Simulation summary

Formula & Symmetry & System & experiment & Functional & Volume per atom [Å3/atom] \\
\hline
permingeatite (Cu$_3$SbSe$_4$) & - & ε$_{biax}$ = +1% in the (001) plane & unstrained Cu3SbSe4 (I-42m): volume 22.59 Å³/atom (diffraction) & GGA-PBE & 24 \\
Al2 Ga3 In1 N6 & Cm, #8 & - & - & GGA-PBEsol & 12 \\
Cs2TiF6 & P-3m1 & -0.75% biaxial strain in the (0001) plane & unstrained Cs2TiF6 (P-3m1): volume 18.59 Å³/atom (295 K, diffraction) & GGA-PBEsol & 18 \\
wurtzite AlP & - & - & - & r²SCAN+rVV10 & 20 \\
Cd2 S4 Se1 Zn3 & R3m, #160 & - & - & GGA-PBEsol & 22 \\
Ga1 Ge2 V1 & R3m, #160 & - & - & revPBE & 18 \\
Ba1 Ca1 O6 Sb1 Y1 & F$\bar{4}$3m, #216 & - & - & MACE-MPA-0 (machine-learned potential) & 15 \\
Fe1 O4 V1 & Cmmm, #65 & - & Fe1 O4 V1 (Cmcm): volume 11.86 Å³/atom (diffraction) & GGA-PBEsol & 9 \\
N2 Sn1 Ti1 & R$\bar{3}$m, #166 & under 15 GPa & - & PET-OMAD-S (machine-learned potential) & 11 \\
Mg1 S1 & P6$_3$mc, #186 & - & Mg1 S1 (Fm-3m): volume 17.61 Å³/atom (diffraction) & GGA-PBEsol & 23 \\
Ge2 O6 Sn1 & C222, #21 & - & - & rigid-ion Morse (force field) & 19 \\
Ag1 As1 Na1 & P6$_3$/mmc, #194 & - & - & PET-MAD-S 1.6 (machine-learned potential) & 19 \\
In1 N5 Sc4 & R$\bar{3}$m, #166 & -1.5% [11$\bar{2}$0] uniaxial strain & - & r²SCAN & 12 \\
hexagonal Laves phase TaCr$_2$ & - & - & volume 14.11 Å³/atom (diffraction) & PET-OMat-S (machine-learned potential) & 14 \\
L12 Ni3Ge & Pm-3m & - & - & PET-OMat-S (machine-learned potential) & 11 \\
Co1 Ni1 Si2 & P2$_1$, #4 & -1% [100] uniaxial strain & - & GGA-PBEsol & 11 \\
Cu4InGa3O8 & P-3m1 & +3% biaxial strain in the (0001) plane & - & SevenNet-l3i5 (machine-learned potential) & 13 \\
CuAlTe2 & P3m1 & - & - & PET-OMAD-S (machine-learned potential) & 27 \\
spinel ZnCr$_2$Se$_4$ & - & -0.8% [111] uniaxial strain & - & SevenNet-0 (machine-learned potential) & 21 \\
Mn1 Rb1 Te2 & I$\bar{4}$m2, #119 & - & - & GGA-PBEsol & 33 \\
N5 Nb3 Ta2 & P$\bar{6}$m2, #187 & ε$_{biax}$ = +1.6% in the (0001) plane & - & GGA-PBEsol & 11 \\
O2 Si1 & Pccn, #56 & ε$_{biax}$ = +3% in the (100) plane & unstrained O2 Si1 (P3221): volume 12.57 Å³/atom (diffraction) & optB88-vdW & 14 \\
Fe1 N1 Ni1 & P4/mmm, #123 & - & - & GGA-PBE & 10 \\
Co1 Ir1 Ni1 Si6 & P3m1, #156 & - & - & GGA-PBEsol & 14 \\